Simulation summary

DFT (LDA) gives ordered In0.5Ga0.5Te (#156) a theoretical smallest direct gap of 0.200 eV. DFT-PBE gives wurtzite HgTe (P63mc) a volume of 35.5 Å³/atom. In the lab, HgTe (F-43m) shows a volume of 33.70 Å³/atom (diffraction). PET-OMat-S+D3(BJ) (machine-learned potential) gives RbOH (#63) (+1% biaxial strain parallel to (001)) a volume of 17.2 Å³/atom. DFT-PBE gives NiCu3 (#166) (+1% biaxial strain parallel to (0001)) a volume of 11.7 Å³/atom. DFT-PBEsol predicts that CdZnW2O8 (P2) (+1.2% uniaxial strain along [100]) (remark: doubtful) has an electron effective mass of 1.86 m_e. PBE+D3(BJ) gives beta-GaSe (P63/mmc) a theoretical band gap of 0.85 eV. Experimentally, it has a band gap of 2.0 eV. DFT-PBEsol predicts that ordered Ge0.8Si0.2 (#74) (+1.5% biaxial strain parallel to (001)) has a longest distance from Si to its first shell of neighbours of 2.428 Å and a strain normal to the (001) plane of -1.179 %. DFT-r2SCAN predicts that B2NP (#12) has a theoretical band gap of 0.97 eV. DFT-PBEsol gives a sheet of Ga5SbSe9 a theoretical band gap of 1.08 eV. DFT-r2SCAN predicts that MgZnO2 (P-4m2) (-1.6% biaxial strain in the (110) plane) has a hole mass (harmonic mean over directions) of 0.894 m_e, an energy relative to the unstrained cell of 2.145 meV/atom and a mean in-plane stress, positive in tension of -1.828 GPa. DFT-PBE gives AgCuAl2 (#8) a volume of 15.4 Å³/atom. DFT-PBEsol predicts that CaCdAsCl (#187) has a lattice constant a of 4.641 Å, a lattice constant c of 5.986 Å, a density of 3.909 g/cm³ and a mean distance to the nearest neighbour of 2.679 Å.